At the DFT-r2SCAN level, Ag3RhCl6 (space group P21/c) shows a volume of 21.3 Å³ per atom.
At the DFT-r2SCAN level, Ir2LaSi2 (space group P4/nmm, no. 129) shows a volume of 17.6 Å³ per atom. As measured, Ir2LaSi2 (I4/mmm) has a volume of 17.18 Å³/atom (diffraction).
At the DFT-r2SCAN level, zinc-blende AlP (space group F-43m, no. 216) shows a volume of 20.6 Å³ per atom.
At the r2SCAN+rVV10 level, Tl2BrF (space group I4/mcm, no. 140) shows a volume of 26.7 Å³ per atom.
According to r2SCAN+rVV10, BeTlF5 (space group I-4, no. 82) has a volume of 12.6 Å³ per atom.
At the r2SCAN+rVV10 level, ThSiTe (space group I4/mmm, no. 139) shows a volume of 26.6 Å³ per atom.
At the DFT-r2SCAN level, KBrO3 (space group R3m, no. 160) shows a volume of 16.9 Å³ per atom. Experimentally, it has a volume of 16.95 Å³/atom (diffraction).
At the DFT-r2SCAN level, AcIr2B2 (space group I4/mmm) shows a volume of 16.5 Å³ per atom.
At the DFT (LDA) level, Cu6Ga4S9 (space group P1) shows a volume of 17.1 Å³ per atom.
At the r2SCAN+rVV10 level, Tl2AlF5 (space group P4/mmm) shows a volume of 17.7 Å³ per atom. In the lab, Tl2AlF5 (Cmcm) shows a volume of 19.32 Å³/atom (diffraction).
According to DFT-r2SCAN, NiSrGe (space group Pnma, no. 62) has a volume of 22.5 Å³ per atom. When it is measured, the volume is 22.71 Å³/atom (293 K, diffraction).
According to DFT-r2SCAN, ZnPtCa (space group Pnma, no. 62) has a volume of 19.6 Å³ per atom.
At the r2SCAN+rVV10 level, BiBO3 (space group Cc, no. 9) shows a volume of 12.6 Å³ per atom. In the lab, BiBO3 (P21/c) shows a volume of 13.07 Å³/atom (diffraction).
According to DFT-r2SCAN, Rh2SrGe2 (space group I4/mmm, no. 139) has a volume of 19.1 Å³ per atom.
At the DFT-r2SCAN level, Cu8Sn2S9 (space group P1) shows a volume of 18.7 Å³ per atom.
According to DFT-r2SCAN, CsSrF3 (space group R-3c) has a volume of 21.4 Å³ per atom.
At the DFT-r2SCAN level, TiMg2O3 (space group P63/mmc, no. 194) shows a volume of 9.3 Å³ per atom.
At the r2SCAN+rVV10 level, IrThGe3 (space group I4mm, no. 107) shows a volume of 19.3 Å³ per atom.
At the r2SCAN+rVV10 level, BaZn2Cl6 (space group P-31m) shows a volume of 26.0 Å³ per atom.
At the DFT-r2SCAN level, Rh6MgGe4 (space group P-6m2, no. 187) shows a volume of 15.1 Å³ per atom.
According to DFT-r2SCAN, Cs4GeO4 (space group P-1, no. 2) has a volume of 24.4 Å³ per atom.
At the DFT-r2SCAN level, SmMgAu2 (space group Fm-3m) shows a volume of 21.3 Å³ per atom.
At the r2SCAN+rVV10 level, Ca2SiB2O7 (space group P-421m) shows a volume of 10.0 Å³ per atom. As measured, it has a volume of 10.19 Å³/atom (diffraction).
At the DFT-r2SCAN level, Cd2P2O7 (space group C2/m, no. 12) shows a volume of 12.5 Å³ per atom. Experiment gives Cd2P2O7 (P-1) a volume of 12.12 Å³/atom (292 K, diffraction).